Simulation summary

compound & symmetry & case & method & remark & result & expt. \\
\hline
tetragonal KScTi2O6 & I-42m, tetragonal & - & HSE03 & - & calculated lowest direct band-gap energy E_dir 3.232 eV & - \\
tetragonal Mn2PtPd5 & P4/mmm, tetragonal & - & PET-OMat-S (machine-learned potential) & without LO-TO splitting & highest optical phonon frequency at Γ 208 1/cm & - \\
GeSiN2 & R3m & +2% biaxial strain in the (0001) plane & PW91 & - & calculated energy gap 1.79 eV & - \\
tetragonal Mn2FeNi & P4/mmm, tetragonal & uniaxial strain ∥ [110]: -2.25% & WC & - & DOS near EF (about ±0.2 eV) 1.068 states/eV per atom; spin polarization near the Fermi level 27.82 %; largest single-site spin moment (m_max) 3.366 μB & - \\
ZnAuInO4 & R3m & - & MACE-MPA-0 (machine-learned potential) & - & mean atomic volume 13.6 Å³/atom & - \\
monoclinic GeSi3 & P2/m, monoclinic & uniaxial strain ∥ [100]: +0.5% & DFT (PBE) & without LO-TO splitting & highest optical phonon frequency at Γ 485 1/cm & Si0.75Ge0.25 (diamond-type random alloy, Fd-3m): highest zone-centre phonon = 502 cm⁻¹ (film, 300 K, Raman scattering) \\
CrO & P42/mmc & -1.6% biaxial strain in the (001) plane & DFT (r2SCAN) & - & mean atomic volume 11.4 Å³/atom & - \\
trigonal Ru2Rh3Co3 & P3m1, trigonal & ε_biax = +3% in the (0001) plane & DFT (PBEsol) & - & a 2.714 angstrom; c 16.36 angstrom; theoretical density 10.94 g/cm3; average nearest-neighbor distance 2.553 angstrom; shortest center-to-vertex distance in the Co coordination polyhedron 2.528 angstrom; largest Co–ligand distance in the first coordination shell 2.714 angstrom & - \\
WMoO6 & P4/mmm & at 7.5 GPa & DFT-LDA & - & mean atomic volume 13.1 Å³/atom & - \\
cubic Sn7Ge & P-43m, cubic & ε_biax = +0.75% in the (110) plane & DFT (PBE) & - & DOS near EF (about ±0.2 eV) 0.099 states/eV per atom; strain energy 0.921 meV per atom; mean biaxial stress (tension positive) 0.564 GPa & - \\
cubic BaTaO3 & Pm-3m, cubic & - & DFT (PBEsol) & - & longitudinal sound speed in the polycrystalline material 6.067 km s⁻¹; vt (polycrystal) 3.352 km s⁻¹; Debye temperature from elastic constants 465.9 K & - \\
CoPt3Ge4 & Pm & - & DFT (PBEsol) & - & DOS near EF (about ±0.2 eV) 0.364 states/eV per atom & - \\
SnCuBi4Te8 & - & two-dimensional crystal & DFT (r2SCAN) & - & DOS near EF (about ±0.2 eV) 0.309 states/eV per atom & - \\
TiW & P21/m & - & rev-vdW-DF2 & - & DOS near EF (about ±0.2 eV) 1.210 states/eV per atom; average Fermi velocity 3.315 10⁵ m/s & - \\
VPt3Se8 & P-3m1 & +1% uniaxial strain along [1-100] & PBE+D3(BJ) & - & magnetic moment 0.14 μ_B/atom & - \\
rhombohedral CdPbS2 & R3m, rhombohedral & fixed CdHgS2 cell & GLLB-SC & - & calculated lowest direct band-gap energy E_dir 2.567 eV & - \\
hexagonal ScGa3C3 & P63/mmc, hexagonal & - & hybrid DFT (HSE06) & - & calculated energy gap 1.10 eV & - \\
tetragonal KMgSb & P4/nmm, tetragonal & ε_biax = -4.5% in the (110) plane & HSE06@PBE & - & calculated lowest direct band-gap energy E_dir 1.863 eV & - \\
rhombohedral HfZr2WF12 & R-3m, rhombohedral & uniaxial strain ∥ [1-100]: -1.5% & DFT-LDA & - & DOS near EF (about ±0.4 eV) 0.514 states/eV per atom; strain energy 0.394 meV per atom; uniaxial tensile stress (negative in compression) -0.458 GPa & - \\
hexagonal TaNb2P3 & P-6m2, hexagonal & - & DFT (r2SCAN) & - & mean atomic volume 15.9 Å³/atom & - \\
spinel nickel cobalt sulfide & - & ε_biax = +1.5% in the (001) plane, all other strains zero & DFT (PBE) & - & DOS near EF (about ±0.4 eV) 0.574 states/eV per atom & - \\
rhombohedral GaBAsSb & R3m, rhombohedral & - & PET-MAD-S 1.6 (machine-learned potential) & doubtful: it relaxed to a cell whose proportions differ from the given one's by over 8% & mean atomic volume 21.2 Å³/atom & - \\
FeSi-type RuGe & - & ε_biax = -1.5% in the (001) plane & DFT (PBEsol) & doubtful: the gap is so narrow that the bands may be crossed or inverted & calculated energy gap 0.02 eV & unstrained RuGe (B20 cubic, P213): band gap = 0.15 eV (ceramic, electrical resistivity) \\
rhombohedral Ir3VO6 & R3, rhombohedral & - & DFT (r2SCAN) & - & largest single-site spin moment (m_max) 1.823 μB & - \\